Simulation summary

DFT (r2SCAN) predicts that Li2NiMo3N6 (P63/mcm) has a volume of 9.2 Å³/atom.
DFT (r2SCAN) predicts that monoclinic silver zinc ruthenium oxide Ag₂ZnRuO₄ (C2/c) has a volume of 12.7 Å³/atom.
DFT (r2SCAN) predicts that LaCo6Si6 (C2/m) has a volume of 13.3 Å³/atom.
DFT (r2SCAN) predicts that Sr2Ga2TiTa2O10 (Imm2) has a volume of 14.6 Å³/atom.
DFT (r2SCAN) predicts that triclinic Ge₂Si (P1̄) has a volume of 21.8 Å³/atom.
DFT (r2SCAN) predicts that orthorhombic rhenium osmium nitride Re₃OsN (Pmma) has a volume of 12.6 Å³/atom.
r²SCANh predicts that rhombohedral Sr₂Ga₆O₉S₂ (R32) has a volume of 14.4 Å³/atom.
r²SCAN+U predicts that orthorhombic iridium vanadium oxide IrV₂O₅ (Pmn2₁) has a volume of 10.4 Å³/atom.
Measurements on NiGa (Pm-3m) find a volume of 12.09 Å³/atom (diffraction). DFT (r2SCAN) gives hexagonal NiGa intermetallic (P6/mmm) a volume of 13.9 Å³/atom.
DFT (r2SCAN) gives triclinic strontium indium aluminum oxide SrInAlO₄ (P1) a volume of 15.2 Å³/atom.
r²SCAN+rVV10 gives beta-C₃N₄ a volume of 6.1 Å³/atom.
r²SCAN+rVV10 predicts that TiRu2P3 (Pmn21) has a volume of 14.1 Å³/atom.